Simulation summary

Formula  Symmetry  System  experiment  Functional  Result
Co3Te4  Fd-3m, No. 227  +3% biaxial strain in the (001) plane  -  r²SCAN  magnetic moment per atom 0.17 μB/atom
BePS4Sc3  P-43m, No. 215  -  -  HSE  calculated Eg 2.12 eV
HgMg3S3Se  P3m1, No. 156  -  -  GGA-PBEsol  calculated direct band gap 0.711 eV
cubic BaZrO3  Pm-3m  +1.2% uniaxial strain along [111]  -  revPBE  lowest optical phonon frequency at Γ (imaginary shown as negative) 84.62 cm-1
LaO3Y  P3m1, No. 156  -1% biaxial strain in the (10-10) plane  -  LDA (VWN)  calculated direct band gap 4.276 eV
Ga6TiW  C2/m, No. 12  -  -  GGA-PBE  atomic volume 15.6 Å³/atom
OSb2Te2  -  two-dimensional structure  -  GGA-PBE  calculated Eg 0.89 eV
AlFeY  Amm2, No. 38  -  AlFeY (MgZn2 type, P63/mmc): saturation moment per atom = 0.033 μB  GGA-PBE  magnetic moment per atom 0.00 μB/atom
S4Se2Sn2Ta  P3m1, No. 156  -  -  r2SCAN+rVV10  electronic DOS in a window of about ±0.2 eV centered on the Fermi energy 0.247 states/eV per atom
Li3Ag3Sn2  Pmm2  -2% biaxial strain in the (001) plane  -  GGA-PBEsol  longest Li bond length in the first coordination shell 2.990 Å; strain perpendicular to the (001) plane 1.992 %
AlInN2  P3m1, No. 156  -  -  GGA-PBE  lattice parameter a 3.345 Å; unit-cell edge length c 16.40 Å; theoretical density 5.324 g/cm³; mean nearest-neighbour distance 1.992 Å
AgCuPdBi  F-43m  -  -  LAK  atomic volume 19.7 Å³/atom
hexagonal BN  -  started as P63/mmc  BN (hexagonal (layered), P63/mmc): smallest direct gap = 6.42 eV (film, 300 K, photocurrent excitation spectroscopy)  rSCAN  calculated direct band gap 4.082 eV
TaSiC2  P3m1  -  -  PET-OMat-S (machine-learned potential)  K0 194 GPa
AlGaO3  R32, No. 155  R32 order with 75% unlike pairs  AlGaO3 (alloy, R-3c): band gap = 6.45 eV (film, XPS energy-loss onset)  LDA  calculated Eg 4.04 eV
zinc-blende GaN  F-43m  -  band gap = 3.23 eV (cubic, 300 K)  GW (G₀W₀@LDA)  calculated direct band gap 2.747 eV